Calculated properties

Calculations on the (110) surface of Mg3IrCu (space group Cmcm) (8.6 Å film) with DFT-r2SCAN yield a surface energy γ of 1.24 J m⁻².
With DFT-HSE06, we obtain for the (11-20) surface of Ga4N3P (space group R3m) (5.0 Å film) an electron affinity (EA) of 3.95 eV.
Calculations on Ba3Zn4Si4 (space group C2/m, #12) with DFT-PBEsol yield a DOS near EF (about ±0.4 eV) of 0.352 states/eV per atom.
Measurements on Cs2Pd3S4 (C2/m) find a volume of 25.94 Å³/atom (diffraction). With PET-OMat-S (machine-learned potential), we obtain for Cs2Pd3S4 (space group Fmmm) a mean atomic volume of 28.0 A^3/atom.
With PET-OMat-S (machine-learned potential), we obtain for a neutral Si-on-Ni antisite (next to 8 Ni and 2 Si) in YNi11Si (space group C2/m) (26-atom cell, from the pure elements) a formation energy of -1.03 eV.
Calculations on a (100) film of FePt2Ni8 (about 12 Å thick (on the ordered crystal's own axes), with Pd for the outermost Pt) with DFT-r2SCAN yield a magnetization M of 0.87 μB per atom.
With DFT-PBEsol, we obtain for a neutral B interstitial in Hf3C2Si (space group P63/mmc) (36-atom cell) a DOS near EF (about ±0.4 eV) of 0.258 states/eV per atom.
With DFT-PBEsol, we obtain for a neutral Ge vacancy (site 1 of 3) in Sr2PtNi3Ge4 (space group P-4m2, #115) (30-atom supercell, referenced to the pure elements) a formation energy of 2.18 eV.
With optB88-vdW, we obtain for substitutional P on the O site in Li5AuO4 (space group C2/m, #12) (1 out of 16) (remark: doubtful: it includes the strain energy of another functional's geometry) a substitution energy of 5.53 eV.
Calculations on the (110) surface of BaSr (space group I41/amd) (10.1 Å film) with N12-SX (remark: doubtful: it includes the strain energy of another functional's geometry) yield a surface energy γ of 0.42 J m⁻².
With DFT-HSE06, we obtain for substitutional Ge on the Ga site in Zn2Ga (space group I4/mmm, #139) (1 out of 9) (remark: doubtful: the cells may differ in a second way, such as a distortion that only some of them made, so their differences needn't come from the stated change) a substitution energy of 0.58 eV.
With vdW-DF-C09, we obtain for a Fe2CoPd3(110) slab (space group P4/mmm, #123) (7.5 Å thick film) a workfunction of 4.55 eV.
Calculations on a neutral Sc vacancy (6-fold site) in Sc3AlO6 (space group C2/m, #12) (40-atom supercell, referenced to the pure elements) with DFT-PBEsol yield a formation energy of 12.04 eV.
Calculations on substitutional Ti on the Cd site in stannite copper cadmium tin sulfide (space group I-42m, #121) (1 out of 4) with BEEF-vdW (remark: doubtful) yield a total spin magnetic moment of the cell of 0.295 Bohr magnetons and a maximum spin magnetic moment on a single atom of 0.178 Bohr magnetons.
With N12, we obtain for Ag9Cu (space group Pmmm, #47) a DOS near EF (about ±0.4 eV) of 0.260 states/eV per atom.
With SCAN+rVV10, we obtain for substitutional Bi on the S site (site 1 of 2) in SrCa5S6 (space group C2/m, #12) (1 out of 18) (remark: doubtful: the run may have ended in a false, metastable or unconverged electronic or spin state) a maximum spin magnetic moment on a single atom of 0.329 Bohr magnetons.
With DFT-r2SCAN, we obtain for FeIr3Zn2 (space group Cmmm, #65) a magnetization M of 0.72 μB per atom.
Calculations on the (010) surface of Mg4La2PtCu (space group Amm2) (10.8 Å film) with DFT-HSE06 yield a DOS near EF (about ±0.2 eV) of 0.532 states/eV per atom.
Calculations on a slab cut parallel to the (100) plane of ZrRh2 (thickness ≈ 11 Å, Pt substituted for the outermost Rh) with DFT-r2SCAN yield a workfunction of 4.08 eV.
Calculations on BaAg6P2 (space group P4/mmm, #123) with r2SCAN+SOC yield a DOS near EF (about ±0.4 eV) of 0.241 states/eV per atom.
With DFT-r2SCAN, we obtain for YbAsO4 (ytterbium arsenate) (space group I4_1/amd, #141) a bulk modulus of 158 GPa.
Calculations on an YCoSn(100) slab (space group Pnma, #62) (3.6 Å thick film) with DFT (LDA) yield a DOS near EF (about ±0.2 eV) of 0.457 states/eV per atom.
With DFT-PBEsol, we obtain for AgBGeO4 (space group I-4, #82) (remark: without LO-TO splitting) a highest optical phonon frequency at Γ of 921 cm^-1.
Calculations on a HfNb3C2N2(010) slab (space group Cm, #8) (4.6 Å thick film) with PBEsol+DMFT yield a long-time d-shell moment in the paramagnet (maximum over sites) of 0.156 Bohr magnetons, a largest instantaneous d-shell magnetic moment of 1.664 Bohr magnetons and a quasi-particle mass in units of the bare band mass of 1.079.
Calculations on Ba3EuTi4O10 (space group I4/mmm, #139) with DFT-HSE06 (remark: doubtful: it includes the strain energy of another functional's geometry) yield an E_mix (ref. Ba2Ti2O5 and Eu2Ti2O5, both P4/mmm) of 4.267 meV per atom.
With DFT-r2SCAN, we obtain for Y2PdAg (space group Fm-3m, #225) a formation energy of -0.61 eV atom⁻¹.
Calculations on HfZr2S2Te4 (space group Cm) with MACE-MPA-0 (machine-learned potential) (remark: doubtful: it includes the strain energy of another functional's geometry) yield a formation energy of -1.09 eV atom⁻¹.
With DFT-PBEsol, we obtain for a La6ZnGa5(001) slab (space group Immm, #71) (7.9 Å thick film) a workfunction of 3.36 eV.
With r2SCAN+D3(BJ), we obtain for the (110) surface of TiVRuSn (space group F-43m) (4.4 Å film) a magnetization M of 0.75 μB per atom.
Calculations on a (010)-oriented surface of AlSb (aluminum antimonide) (space group Cm, #8) (8.0 Å thick film) with DFT-PBEsol yield an average nearest-neighbor distance of 2.692 Å, a film thickness (nucleus to nucleus) of 8.223 Å and a smallest interatomic separation of 2.563 Å.
Calculations on Lu8O8H3F5 (space group R3m, #160) with r2SCAN+rVV10 yield a theoretical bandgap of 4.66 eV.
With DFT-PBEsol, we obtain for a neutral interstitial Cu atom in CaSe2O5 (calcium diselenite) (space group C2/c, #15) (32-atom supercell, referenced to the pure elements) a formation energy of 1.79 eV.